vdW-DF-cx gives GeSi₂O₆ (C222, #21) (-0.8% axial strain in the [001] direction) a volume of 14.7 Å³/atom.
PBEsol+SOC predicts that Au₅Ba (P6/mmm, #191) (uniaxial [11̄00] strain of +4.5%, laterally clamped) (remark: doubtful: the k-mesh, or the interpolation on it, may be too coarse) has a density of states within about 0.2 eV of the Fermi level of 0.457 states/eV per atom.
PBE+SOC gives TaW6Mo (P2/m) (+2% biaxial strain in the (001) plane) a density of states within about 0.2 eV of the Fermi level of 0.436 states/eV per atom.
LDA gives Mo₃WS₄Te₄ (Pm, #6) (biaxial ε_∥ = +3%, (001) plane) an electron effective mass of 0.77 m_e.
PET-OMAD-S (machine-learned potential) predicts that Ga₂NiLa (Cmmm, #65) (under 3 GPa) has a volume of 18.5 Å³/atom.
PBEsol predicts that Cu₃Ru (P6̄m2, #187) has a volume of 12.0 Å³/atom.
PBEsol gives Bi₂VMnBr₂ (Pm, #6) (remark: not the ground state) a computed band gap of 0.00 eV.
HSEsol gives manganese chromite (I4₁md, #109) (biaxial ε_∥ = -1.5%, (100) plane) a computed smallest direct gap of 3.749 eV and a largest spin moment on one atom of 4.449 μB. Experiment gives unstrained MnCr2O4 (Fd-3m) a band gap of 2.5 eV (single crystal, 10 K, optical conductivity onset from reflectivity).
PET-OMat-S (machine-learned potential) gives germanium (P6₃/mmc, #194) (remark: without LO-TO splitting) a highest zone-center phonon of 103 cm-1. As measured, Ge (diamond, Fd-3m) has a highest zone-centre phonon of 300.7 cm⁻¹ (single crystal, 298 K, Raman scattering).
LDA gives Ga₄InP₄Sb (R3m, #160) (+0.5% axial strain in the [0001] direction) a volume of 22.5 Å³/atom.
PBE predicts that a sheet of As₄S₃Te₃ has an ionization potential of 4.80 eV.
GFN1-xTB (tight binding) predicts that SnSi₅C₂Ge₄ (Cm, #8) has a lowest optical phonon at the zone centre (negative if imaginary) of 67.04 cm⁻¹.
PET-OMat-S (machine-learned potential) predicts that ZrTmSb (I4/mmm, #139) (+3.6% axial strain in the [110] direction) has an energy relative to the unstrained cell of 10.89 meV/atom and a uniaxial stress, positive in tension of 3.747 GPa.
rVV10 gives Mo₃WSe₄Te₄ (Imm2, #44) (biaxial ε_∥ = +0.75%, (010) plane) a lattice constant a of 3.500 Å, a lattice constant b of 27.55 Å, a lattice constant c of 6.044 Å, a density of 7.395 g/cm³, a mean distance to the nearest neighbour of 2.640 Å and a shortest distance from W to its first shell of neighbours of 2.592 Å.
SevenNet-0 (machine-learned potential) gives HfMoCN (I4̄m2, #119) a volume of 11.3 Å³/atom.
MACE-MPA-0 (machine-learned potential) gives Sn₃Ir₂Fe (Cmmm, #65) a shear modulus (Hill average) of 65.23 GPa and a Young's modulus (Hill average) of 168.9 GPa.
PBEsol predicts that tetragonal lead titanate (remark: doubtful) has a static dielectric constant of 77.5. In the lab, it shows a static permittivity of 200 (ceramic, approximate).
PBE gives cubic lead hafnate (Pm3̄m, #221) a lattice constant a of 4.164 Å, a density of 9.971 g/cm³ and a mean distance to the nearest neighbour of 2.255 Å.
PW91+U gives sodium ferrite (C2/m, #12) a largest spin moment on one atom of 4.176 μB. Measurements on NaFeO2 (β, Pna21) find an ordered moment of 4.2 μB (for Fe, 290 K).
PBEsol predicts that Na₃AsSe₃ (P2₁3, #198) (biaxial ε_∥ = -2.4%, (001) plane) (remark: doubtful) has an electron effective mass of 1.86 m_e.
PBEsol predicts that Cu2MnSnTe4 (I-42m) (at 4 GPa) has a density of states within about 0.2 eV of the Fermi level of 0.296 states/eV per atom, a spin polarisation near the Fermi level of 1.25 % and a largest spin moment on one atom of 3.734 μB.
PBE gives AgLiGeO₃ (Pmm2, #25) (+0.5% axial strain in the [001] direction) an energy relative to the unstrained cell of -0.047 meV/atom and a uniaxial stress, positive in tension of 0.090 GPa.
MS2 gives InGa3P4 (R3m) (+3% biaxial strain in the (0001) plane) a hole mass (harmonic mean over directions) of 0.295 m_e.
PBEsol gives a sheet of GeSe (+2% biaxial strain in its plane) (remark: without LO-TO splitting) a highest zone-center phonon of 243 cm-1.